Computed values

According to DFT-PBEsol, MgZn3S3Te (Amm2) has an elastic-constant Debye temperature T_D of 295.5 K. At the PET-OMAD-S (machine-learned potential) level, IrCuZn4Si2 (P-6m2) shows an E_form of -0.16 eV atom⁻¹. According to DFT (r2SCAN), Sr2Au4ZnAgAl4 (C2/m) (under 1 GPa) has a longest Al bond length in the first coordination shell of 2.839 Å and a volumetric change of -1.341 %. At the DFT (r2SCAN) level, CdZn4Se4Te (Imm2) shows an E_form of -0.75 eV atom⁻¹. According to hybrid DFT (HSE06), CaMg2Hg2 (I4/mmm) (in the unit cell of CaMg2Au2) has a lowest optical-branch frequency at the BZ center (negative for an imaginary mode) of 57.86 cm^-1. At the PET-OMat-S (machine-learned potential) level, lithium thioindate (P3m1) shows a Hill-averaged shear modulus G_H of 16.94 GPa, an isotropic Young's modulus in the Voigt–Reuss–Hill (VRH) scheme of 45.22 GPa, a second-order elastic constant C11 of 83.85 GPa, a second-order elastic constant C12 of 41.28 GPa, a second-order elastic constant C13 of 22.20 GPa and a second-order elastic constant C33 of 75.97 GPa. As measured, GeO2 (P42/mnm) has an electronic permittivity of 4.4 (along c). As measured, GeO2 (hexagonal, P3121) has a refractive index of 1.71. At the DFT (r2SCAN) level, germanium dioxide (C2/m) shows an average ε_∞ of 3.827 and a direction-averaged n(0) of 1.956. At the DFT-PBEsol level, RbBeSb (P-6m2) shows a m_h* (harmonic average over directions) of 0.303 m_0, a Hill-averaged shear modulus G_H of 23.12 GPa, an isotropic Young's modulus in the Voigt–Reuss–Hill (VRH) scheme of 56.01 GPa, a second-order elastic constant C11 of 91.20 GPa and a second-order elastic constant C12 of 24.47 GPa. According to SOGGA, Cu3Al3SeS5 (P31m) has an average volume per atom of 18.6 Å3/atom. According to HISS, ZrCoNiSi2 (I-4m2) (+1% uniaxial strain along [001]) has a net magnetic moment μ of 0.34 μ_B/atom. At the hybrid DFT (HSE06) level, Pb3Sn2SeTe4 (I4mm) (+2.4% [100] uniaxial strain) shows a calculated lowest direct bandgap of 0.562 eV, an energy difference ΔE with respect to the unstrained lattice of 3.102 meV per atom and a stress along the uniaxial loading direction (positive for tension) of 1.257 GPa. According to DFT-PBEsol, Sc2In2AlN5 (R3m) has a Hill-averaged shear modulus G_H of 117.3 GPa, an isotropic Young's modulus in the Voigt–Reuss–Hill (VRH) scheme of 295.7 GPa, a second-order elastic constant C11 of 389.9 GPa, a second-order elastic constant C12 of 130.3 GPa and a second-order elastic constant C13 of 101.4 GPa. According to PET-OMat-S+D3(BJ) (machine-learned potential), NaBeSb (P63/mmc) has a Tr(κ_L)/3 at 300 K of 6.492 W/(m K), a phonon thermal conductivity κ_ph in the plane normal to c at 300 K of 8.910 W/(m K), a c-axis component of the lattice thermal conductivity tensor at 300 K of 1.656 W/(m K) and a Tr(κ_L)/3 at 300 K with zero isotopic mass variance of 6.535 W/(m K). Experiment gives ScCo2Sn (Fm-3m) at ambient pressure a volume of 14.81 Å³/atom (diffraction). According to HISS, ScCo2Sn (Fm-3m) (under 5 GPa) (remark: doubtful) has an average volume per atom of 15.7 Å3/atom. According to DFT-PBEsol, Mg2Y2Au2AgZn (P-4m2) has an electron-phonon resistivity at 300 K of 27.3 μΩ-cm. At the PET-OMAD-S (machine-learned potential) level, LaAuOS (P4/nmm) shows a lowest optical-branch frequency at the BZ center (negative for an imaginary mode) of -103.5 cm^-1.